Calculated properties

crystal	space group	case	method	remark	result	measured
Sn2Cd3SeTe4	Cm, no. 8	-	evGW0@r²SCAN	-	calculated band gap 1.27 eV	-
C5H13Cl3N2Mg	P21	-	optB88-vdW	-	mean electron effective mass 1.08 m_e	-
TlGaCl6	C2, no. 5	-	PET-MAD-S 1.6+D3(BJ) (machine-learned potential)	-	lowest optical phonon at the zone centre (negative if imaginary) 54.00 cm⁻¹	-
Sc3InO6	R3, no. 146	cell parameters taken from Sc3VO6	hybrid DFT (HSE06)	-	calculated band gap 6.01 eV	-
SiSb2Te4	R-3m, no. 166	R-3m-ordered, unlike-pair fraction 20%	PET-OMAD-S (machine-learned potential)	doubtful: it includes the strain energy of another functional's geometry	energy relative to the R-3m order with 40% unlike pairs 0.964 meV/atom	-
C14H8S6	P21/c, no. 14	under 4 GPa	r²SCAN+D4	-	volume 10.8 Å³/atom	C14H8S6 (P21/c) at ambient pressure: volume = 13.42 Å³/atom (298 K, diffraction)
Zr2Rh	I4/mmm	-	BEEF-vdW	-	formation energy -0.58 eV/atom	-
TiMoNiAl5	P2, no. 3	-	DFT (r2SCAN)	-	density 4.819 g/cm³; mean distance to the nearest neighbour 2.625 Å; lattice constant a 4.858 Å; lattice constant b 5.298 Å; lattice constant c 5.000 Å; β of the conventional cell 115.4 °	-
FeCo4Ga3	Pmmm, no. 47	-	MACE-MPA-0 (machine-learned potential)	without LO-TO splitting	highest zone-center phonon frequency 265 cm-1	-
C12H8O4S4	C2221	+2.4% biaxial strain in the (001) plane, other dimensions held	r²SCAN+D3(BJ)	-	mean electron effective mass 2.00 m_e	-
MnSn2O2Cl2	C2/m, no. 12	parallel magnetic moments	PBEsol+SOC	-	net magnetic moment 0.71 μB/atom	-
CsFeI3	P63/mmc, no. 194	AFM, alternating (0001) planes	DFT (PBEsol)	-	volume 36.3 Å³/atom	-
Pd2Ge3	P63/mmc	-	optB88-vdW	doubtful: it includes the strain energy of another functional's geometry	formation energy -0.24 eV/atom	-
NbRhCu4	F-43m, no. 216	-	hybrid DFT (HSE06)	-	density of states within about 0.2 eV of the Fermi level 0.113 states/eV per atom	-
hexagonal diplutonium trioxide	-	-	PET-OMat-S (machine-learned potential)	-	volume 14.6 Å³/atom	volume = 15.10 Å³/atom (diffraction)
Ta3WAs4	Pm, no. 6	-	DFT (PBEsol)	-	volume 17.1 Å³/atom	-
ilmenite-type zinc tin trioxide	-	-	hybrid DFT (HSE06)	-	lattice constant a 5.301 Å; lattice constant c 14.14 Å; density 6.720 g/cm³; mean distance to the nearest neighbour 2.036 Å; shortest distance from O to its first shell of neighbours 2.035 Å; longest distance from O to its first shell of neighbours 2.308 Å	a = 5.284, c = 14.091 Å (powder, X-ray diffraction)
K3Ag3SbAs	R3m, no. 160	under 4.5 GPa	DFT (PBEsol)	-	onset of strong absorption (10 per μm) 1.495 eV; reflectance at 589 nm 49.04 %; refractive index at 589 nm 4.138; extinction coefficient at 589 nm 2.466; refractive index at 193 nm 1.231; extinction coefficient at 193 nm 1.192	-
MnFe3B4	Pmm2	-	DFT (r2SCAN)	-	density of states within about 0.2 eV of the Fermi level 0.425 states/eV per atom; spin polarisation near the Fermi level -33.44 %; largest spin moment on one atom 2.505 μB	-
Zr3VAu2	Cm, no. 8	-	PET-MAD-S 1.6 (machine-learned potential)	doubtful: it relaxed to a cell whose proportions differ from the given one's by over 8%	shear modulus (Hill average) 43.26 GPa; Young's modulus (Hill average) 115.2 GPa; Poisson's ratio (Hill average) 0.332; longitudinal speed of sound in a polycrystal 4.092 km/s; transverse speed of sound in a polycrystal 2.052 km/s; elastic Debye temperature 255.2 K	-
TiBi2RuO6	R3, no. 146	-	rev-vdW-DF2+U	-	mean electron effective mass 0.27 m_e	-
Ga3AlNP3	Pmm2, no. 25	-	DFT (r2SCAN)	doubtful	mean electron effective mass 0.16 m_e	-
Cd4Bi2O	I4/mmm	-	DFT-LDA	-	density of states within about 0.2 eV of the Fermi level 0.349 states/eV per atom	-
In4AgAl3	P4/mmm, no. 123	-	HSEsol+SOC	-	volume 20.5 Å³/atom	-
Fe7Sn	I4/mmm	-	DFT (r2SCAN)	-	net magnetic moment 2.22 μB/atom	-
Li2HgSnS2Te2	C2, no. 5	-	DFT (PBEsol)	-	formation energy -0.59 eV/atom	-
Ni2Au3CuSn6	P-31m	+0.5% biaxial strain in the (0001) plane	DFT (r2SCAN)	-	lattice constant a 7.230 Å; lattice constant c 5.296 Å; density 10.28 g/cm³; mean distance to the nearest neighbour 2.646 Å; shortest distance from Au to its first shell of neighbours 2.648 Å; longest distance from Au to its first shell of neighbours 2.882 Å	-
Ba2FePbO6	Fm-3m, no. 225	under 6 GPa	PBEsol+DMFT	not the ground state	largest lasting moment of a d shell in the paramagnet 3.684 μB; largest instantaneous moment of a d shell 3.854 μB	-
CN	Pnnm, no. 58	under 8 GPa	rSCAN	-	hole mass (harmonic mean over directions) 0.621 m_e	-
SrPbTeO6	P312	-	r²SCAN+D3(BJ)	doubtful: it includes the strain energy of another functional's geometry	formation energy -1.74 eV/atom	-
barium hexafluoroiridate(IV)	R-3m, no. 166	[11-20] axis strained uniaxially by +1.5%	SevenNet-0 (machine-learned potential)	-	energy relative to the unstrained cell 0.278 meV/atom; uniaxial stress, positive in tension 0.370 GPa	-
scandium oxide fluoride	Pmmn, no. 59	-	HSE06+D3	doubtful	hole mass (harmonic mean over directions) 1.228 m_e	-